DFT results

r2SCAN+rVV10 run on triclinic C₁₁H₁₂FIN₄O₃ in P1 finished: electron band mass = 1.91 m₀
WC run on orthorhombic SnZrO₃ in Amm2 finished: electron band mass = 0.36 m₀
r2SCAN run on Ge3Si in C2/m, +1.5% uniaxial strain along [100] finished: volume = 22 Å³/atom
HSE06 run on trigonal CaYAu₂Sn₂ in P-3m1 finished: computed band gap = 0.0 eV
PET-MAD-S 1.6 (machine-learned potential) run on monoclinic In₄HgSe₃ in P2/c finished: Voigt–Reuss–Hill shear modulus = 17.11 GPa, polycrystalline Young's modulus (Hill) = 45.06 GPa, isotropic Poisson ratio (VRH) = 0.317, polycrystalline longitudinal elastic wave velocity v_l = 2.976 km s⁻¹, transverse sound velocity v_t of the polycrystalline aggregate = 1.541 km s⁻¹, Debye temperature Θ_D from the average sound velocity = 173.7 K
r2SCAN run on hexagonal Zr₂Rh₂GaAl in P-6m2 finished: E_form = -0.8 eV per atom
PBEsol run on tetragonal Cd₂Sn₂STe₃ in P4/mmm, cell parameters taken from Pb₂Sn₂STe₃ finished: D(E) averaged from about 0.2 eV below to about 0.2 eV above E_F = 0.234 states/eV per atom
r2SCAN+D3(BJ) run on monoclinic C₉H₉ClO₃ in P2₁, pressure: 1.5 GPa (remark: doubtful: two programs disagree under rVV10) finished: unit cell dimension c = 10.34 Å; vs measured: C9H9ClO3 (P21): a = 6.377, b = 6.972, c = 10.514 Å (122 K, on the paper's own axes)
HISS run on monoclinic Au₈Zn₂Al in C2/m, -2% biaxial strain parallel to (100) finished: D(E) averaged from about 0.4 eV below to about 0.4 eV above E_F = 0.216 states/eV per atom
PBEsol run on tetragonal Nb₅Cu₂ in I4/mmm finished: volume = 16 Å³/atom
r2SCAN run on orthorhombic NiAuIn in Imma finished: volume = 18 Å³/atom
PET-MAD-S 1.6 (machine-learned potential) run on BeCuSn2As4 in I-4 finished: Voigt–Reuss–Hill shear modulus = 29.63 GPa, polycrystalline Young's modulus (Hill) = 77.13 GPa, second-order elastic constant C11 = 87.27 GPa, second-order elastic constant C12 = 51.34 GPa, second-order elastic constant C13 = 52.97 GPa, second-order elastic constant C33 = 94.56 GPa
r2SCAN run on monoclinic Au₈Mg₃ in C2/m finished: D(E) averaged from about 0.4 eV below to about 0.4 eV above E_F = 0.256 states/eV per atom, Voigt–Reuss–Hill shear modulus = 34.04 GPa, polycrystalline Young's modulus (Hill) = 93.53 GPa, isotropic Poisson ratio (VRH) = 0.374, polycrystalline longitudinal elastic wave velocity v_l = 3.425 km s⁻¹, transverse sound velocity v_t of the polycrystalline aggregate = 1.538 km s⁻¹
MS2 run on tetragonal Al₄C₂SSe in I-4 finished: volume = 16 Å³/atom
MS-B86bl run on tetragonal Ca₅Au₄In in P4/mmm finished: D(E) averaged from about 0.2 eV below to about 0.2 eV above E_F = 0.625 states/eV per atom
LDA run on rhombohedral Hf₂MnCo₃ in R-3m, -1% biaxial strain parallel to (0001) (remark: doubtful) finished: magnetocrystalline anisotropy energy (positive for an easy axis) = -0.170 meV per atom, MCA energy density (+ easy axis, − easy plane) = -2.162 MJ/m³, orbital contribution to the magnetic moment of the most magnetic element = -0.006 μB, elastic strain energy = 2.900 meV per atom, average in-plane stress (tensile positive) = -3.656 GPa
r2SCAN run on LaYAl2O6 in Imm2, -0.8% uniaxial strain along [100] finished: maximum distance from Al to its first-shell neighbors = 1.928 Å, mean strain normal to the load axis = 0.173 %
SevenNet-0 (machine-learned potential) run on trigonal Sc₆Sn₂C in P-3m1 finished: volume = 20 Å³/atom
TASK run on Mg3CrO6 in R3, on the lattice of Mg3MoO6 finished: computed band gap = 1.1 eV
r2SCAN run on tetragonal TiCu₅As in P4/mmm, cell parameters taken from TiNi₅As finished: D(E) averaged from about 0.2 eV below to about 0.2 eV above E_F = 0.597 states/eV per atom
HSEsol run on cubic C₄H₁₂Br₄FeAs in F-43m finished: harmonic mean of the directional hole effective masses = 1.245 m₀, highest spin moment of any atom = 3.989 μB
r2SCAN run on Mo16AgAu in C2/m, +0.8% uniaxial strain along [100] finished: cell parameter a = 10.10 Å, lattice parameter b = 9.463 Å, unit cell dimension c = 6.329 Å, D_calc = 10.66 g/cm3, average distance from each atom to its closest neighbor = 2.674 Å, minimum first-shell distance around Ag = 2.817 Å
HSEsol run on Y3Zn2Ga in P-3m1, +1.6% biaxial strain in the (0001) plane finished: volume = 23 Å³/atom
r2SCAN run on orthorhombic FeHf₂Si₂ in Immm finished: compression modulus = 184 GPa